First-principles data

- RbCeAuSe3 (Cmcm): r2SCAN+rVV10 magnetic moment 0.00 μB/atom
- Cr2TeO6 (P21212): r2SCAN+U largest atomic moment 2.46 μB, magnetisation 0.00 T, lead of parallel spins over the best other order -13 meV per magnetic atom [measured: Cr2TeO6 (P42/mnm): ordered moment 2.45 μB (powder, for Cr, 4.2 K, neutron diffraction)]